DFT (PBE) run on clinoenstatite-type magnesium metagermanate, (001) surface plane, d_slab = 5.1 Å finished: calculated band gap E_g = 2.82 eV [measured: bulk MgGeO3 (Pbca): optical gap = 5.68 eV (polycrystal, 295 K, diffuse reflectance)]
r2SCAN meta-GGA run on rhombohedral Pb2SSe (space group R-3m, no. 166) finished: calculated widest DOS gap near the Fermi level E_F = 0.522 eV, calculated ε(lowest unoccupied) − ε(highest occupied) = 0.522 eV [measured: PbS0.5Se0.5 (alloy, Fm-3m): band gap = 0.33 eV (300 K)]
DFT (PBEsol) run on rhombohedral Sn5Si4Ge (space group R3m, no. 160) finished: enthalpy of mixing ΔH_mix from the R3m end members SnGe and SnSi = 8.587 meV per atom
DFT (PBEsol) run on Zn3CoBr8, ultrathin sheet finished: calculated band gap E_g = 0.30 eV
r2SCAN meta-GGA run on trigonal HfZrCN (space group P3m1, no. 156), neutral C on the N site, supercell of 36 atoms finished: avg. 1NN radial relaxation around the defect (+ outward, − inward) = -0.003 Å, greatest distance moved by any host atom = 0.027 Å
DFT (PBE) run on monoclinic ScCu3In2O6 (space group C2/m, no. 12) finished: calculated widest DOS gap near the Fermi level E_F = 0.973 eV, calculated ε(lowest unoccupied) − ε(highest occupied) = 0.973 eV
DFT (PBEsol) run on monoclinic Hg2InGa3Se8 (space group C2, no. 5) finished: cell volume per atom = 26.3 Å3/atom
DFT (PBEsol) run on hafnium metal (Hf), (10-10)-cut slab, thickness t ≈ 11 Å finished: density of electronic states g(E) within roughly 0.2 eV on either side of the Fermi level = 1.258 states/eV per atom
r2SCAN+D3(BJ) run on Janus SnSSe, ultrathin sheet, 1 monolayer finished: calculated direct band gap = 1.749 eV
WC run on orthorhombic IrRuNi2Cu4Al8 (space group Immm, no. 71) (remark: doubtful: it includes the strain energy of another functional's geometry) finished: formation enthalpy = -0.48 eV atom⁻¹
r2SCAN meta-GGA run on orthorhombic hafnium germanate (HfGeO4) (space group Cmmm, no. 65), (100) surface plane, d_slab = 13.1 Å finished: valence band maximum below the vacuum level = 8.31 eV
DFT (PBEsol) run on half-Heusler ScNiSb (space group F-43m, no. 216) finished: cell volume per atom = 18.3 Å3/atom
PBEsol+D3 run on zinc-blende mercury(II) selenide, (110) surface plane, d_slab = 8.7 Å finished: valence band maximum below the vacuum level = 5.24 eV [measured: HgSe (F-43m): ionisation energy = 5.8 eV (photoelectric threshold)]
SCAN run on monoclinic WMoS2Te2 (space group Cm, no. 8) (remark: doubtful: it includes the strain energy of another functional's geometry) finished: formation enthalpy = -0.51 eV atom⁻¹
r2SCAN meta-GGA run on orthorhombic ZrNb2CN2 (space group Immm, no. 71), (010) surface plane, d_slab = 6.7 Å finished: average distance from each atom to its closest neighbor = 2.167 Å, separation of the film's two opposite outermost atomic planes = 4.757 Å, shortest interatomic distance = 2.057 Å
DFT (PBEsol) run on orthorhombic CoFe (space group Cmmm, no. 65), (010) surface plane, d_slab = 8.0 Å finished: near-E_F spin polarization = -65.85 %, largest local magnetic moment (spin contribution) = 2.851 Bohr magnetons
BLYP run on Ti2TaGe3 (space group P2/c) finished: formation enthalpy = -0.09 eV atom⁻¹
r2SCAN meta-GGA run on tetragonal Hf3Si2 (space group P4/mbm, no. 127), (100) surface plane, d_slab = 7.0 Å finished: WF = 3.86 eV
revPBE run on NaCl-type magnesium selenide finished: cell volume per atom = 21.3 Å3/atom
revPBE+D3(BJ) run on Ruddlesden-Popper barium orthoplumbate, (001) surface plane, d_slab = 13.4 Å (remark: doubtful: it includes the strain energy of another functional's geometry) finished: surface energy σ = 0.79 J m⁻²
rev-vdW-DF2 run on orthorhombic GeS (space group Pnma), sheet, 1 layer finished: cleaving energy = 0.53 J m⁻²
DFT (PBEsol) run on rhombohedral SnSi4 (space group R3m, no. 160), Co substituting for Si (site 8 of 8), substitution level 1/32 (remark: doubtful) finished: total spin moment m_s of the cell = 0.111 Bohr magnetons, largest local magnetic moment (spin contribution) = 0.077 Bohr magnetons
DFT-LDA run on GeSe (space group Pnma), neutral Ge vacancy, under +2% of biaxial strain in the (100) plane, 32-atom cell (remark: doubtful) finished: total spin moment m_s of the cell = 0.001 Bohr magnetons
DFT (PBE) run on Hf3TiN2 (space group Cc), Nb substituting for Ti, 1 in 6 finished: lattice constant a = 6.390 Å, lattice constant b = 10.82 Å, length of lattice vector c = 6.055 Å, average distance from the impurity site to the 3 nearest atoms = 2.200 Å, volume change per atom = 0.183 %